Computed values

Within PET-MAD-S 1.6 (machine-learned potential), Sr₃NF₃ (P2₁/m, no. 11) (remark: without LO-TO splitting) is found to have a highest Γ-point phonon frequency of 435 1/cm.

Within mTASK, galena (lead monosulfide) (Fm3̄m, no. 225) (under biaxial strain of -1% in the (111) plane) is found to have a calculated minimum direct band gap of 1.378 eV. Measurements on unstrained PbS (rocksalt, Fm-3m) find a smallest direct gap of 0.41 eV (300 K, direct).

Within LDA, Si₂Br (R3̄m, no. 166) is found to have an atomic volume of 23 Å³ per atom.

Within PBEsol, In3GaBi4 (P-4m2) (remark: without LO-TO splitting) is found to have a highest Γ-point phonon frequency of 172 1/cm.

SbAsN6 (R3) (+1.5% uniaxial strain along [11-20]) was studied in r2SCAN, where its calculated band-gap energy equals 1.0 eV.

Within LDA, 4Hb-tantalum disulphide (P6₃/mmc, no. 194) (remark: without LO-TO splitting) is found to have a highest Γ-point phonon frequency of 398 1/cm. Experimentally, TaS2 (2H, P63/mmc) has a highest zone-centre phonon of 404 cm⁻¹ (single crystal, 300 K, Raman spectroscopy).

K₂ThBr₆ (P3̄1m, no. 162) (uniaxially strained by +1% along [112̄0]) was studied in r2SCAN+D3(BJ), where its E(ε) − E(0) equals 0.163 meV per atom and its uniaxial normal stress (compression negative) equals 0.134 GPa.

Within r2SCAN+D3(BJ), Na₂CaCl₄ (C2/m, no. 12) (remark: without LO-TO splitting) is found to have a highest Γ-point phonon frequency of 275 1/cm.

NbMoAl₁₀ (P312, no. 149) was studied in r2SCAN, where its formation enthalpy equals -0.3 eV per atom.

Within r2SCAN+rVV10, TiNbS₃Se (Cm, no. 8) is found to have an atomic volume of 20 Å³ per atom.

Within LDA, Ba2CuZn (R3m) is found to have a lowest q = 0 optical phonon frequency ν_opt (minus sign if imaginary) of 50.01 1/cm.

Mg₂Zn₃ (R3̄m, no. 166) was studied in HSE06, where its atomic volume equals 18 Å³ per atom.

Within TM, SrSiN₂ (I4̄2d, no. 122) is found to have a formation enthalpy of -1.3 eV per atom.

BaMgPd₂Cd₂ (P3̄m1, no. 164) was studied in AM05, where its DOS within ~0.2 eV of EF equals 0.437 states/eV per atom.

Within r2SCAN, V₂Co₃Ni (Cmmm, no. 65) is found to have a DOS within ~0.2 eV of EF of 1.129 states/eV per atom.

NaAgPbSnCl6 (R3) was studied in LDA, where its atomic volume equals 26 Å³ per atom.